Calculated properties

Measurements on FePt (P4/mmm) find an ordered moment of 2.8 μB (for Fe, by neutron diffraction, on a bulk sample). Calculations on L10 FePt (P4/mmm) (at 20 GPa) with DFT-PBE yield a DOS within ~0.2 eV of EF of 0.617 states/eV per atom, an average electron speed at the Fermi level of 5.274 10⁵ m/s, an electron spin polarization in an energy window around EF of -28.51 %, a largest single-site spin moment (m_max) of 2.798 μ_B, a Drude ħω_p (rms average over x, y and z) of 6.723 eV and a Drude plasma frequency for light polarized in the basal plane of 6.971 eV. With DFT-PBEsol, we obtain for ordered PtNiSi0.5Ge1.5 (Pm, monoclinic) a DOS within ~0.2 eV of EF of 0.353 states/eV per atom. With DFT-PBE, we obtain for HfN3NbZr (P3m1, trigonal) (+4.5% uniaxial deformation along [0001], cell otherwise fixed) a DOS within ~0.2 eV of EF of 0.363 states/eV per atom, a strain energy per atom of 29.01 meV/atom and an axial stress under uniaxial loading (tensile positive) of 17.31 GPa. Calculations on FGa2Sb (R-3m, rhombohedral) with DFT-PBE yield a DOS within ~0.2 eV of EF of 0.202 states/eV per atom and an average electron speed at the Fermi level of 8.655 10⁵ m/s. Experiment gives HfC (Fm-3m) a shear modulus of 179 GPa (ceramic, 298 K, self-bonded sintered compact), a Young's modulus of 424.4 GPa (ceramic, 298 K, sample density 11.94 g/cm3), a C11 of 500 GPa (B1 NaCl, 298 K), a C12 of 114 GPa (B1 NaCl, 298 K) and a C44 of 180 GPa. With DFT-PBEsol, we obtain for rock salt hafnium monocarbide (Fm-3m, cubic) a DOS within ~0.2 eV of EF of 0.144 states/eV per atom, a G_Hill of 191.6 GPa, a VRH Young's modulus of 459.6 GPa, a stiffness matrix element C11 of 553.4 GPa, a stiffness matrix element C12 of 105.2 GPa and a stiffness matrix element C44 of 172.6 GPa. Calculations on silver iron oxide (R-3m, rhombohedral) (+4.5% uniaxial deformation along [1-100], cell otherwise fixed) with DFT-PBEsol yield a DOS within ~0.2 eV of EF of 0.825 states/eV per atom, an average electron speed at the Fermi level of 1.309 10⁵ m/s, an electron spin polarization in an energy window around EF of -87.58 %, a largest single-site spin moment (m_max) of 1.053 μ_B and an axial stress under uniaxial loading (tensile positive) of 9.354 GPa. With DFT-PBE, we obtain for WMo5 (P4/mmm) (-1.6% uniaxial strain along [001]) a DOS within ~0.2 eV of EF of 0.559 states/eV per atom. Experiment gives CoFe (Pm-3m) an ordered moment of 2.9 μB (for Fe, ordered alloy, neutron diffraction and magnetometer). With DFT-PBE, we obtain for B2 CoFe a DOS within ~0.2 eV of EF of 0.724 states/eV per atom, an average electron speed at the Fermi level of 3.818 10⁵ m/s, an electron spin polarization in an energy window around EF of -56.62 % and a largest single-site spin moment (m_max) of 2.780 μ_B. With DFT-PBEsol, we obtain for CuNiSn8 (C222, orthorhombic) a DOS within ~0.2 eV of EF of 0.389 states/eV per atom. With DFT (LDA), we obtain for hcp elemental rubidium a DOS within ~0.2 eV of EF of 0.904 states/eV per atom and an average electron speed at the Fermi level of 6.990 10⁵ m/s. Calculations on HfTiN2 (P-6m2) (-3% biaxial strain in the (11-20) plane, other dimensions held) with DFT (LDA) yield a DOS within ~0.2 eV of EF of 0.227 states/eV per atom. With rev-vdW-DF2, we obtain for ScSe2TaTe2 (P-6m2, hexagonal) a DOS within ~0.2 eV of EF of 0.958 states/eV per atom. Calculations on PdTe2 (P-3m1) (at 3 GPa) with DFT-PBE yield a DOS within ~0.2 eV of EF of 0.483 states/eV per atom and an average electron speed at the Fermi level of 6.770 10⁵ m/s. With DFT (LDA), we obtain for AuPdSn8 (C222, orthorhombic) (biaxial ε∥ = +1.5%, (001) plane) a DOS within ~0.2 eV of EF of 0.456 states/eV per atom. Calculations on cubic Laves phase Al2Lu with DFT (r2SCAN) yield a DOS within ~0.2 eV of EF of 0.561 states/eV per atom. With PBE+D3(BJ), we obtain for NbS3TeTi (P3m1, trigonal) (in the unit cell of TiReS3Te) a DOS within ~0.2 eV of EF of 0.770 states/eV per atom.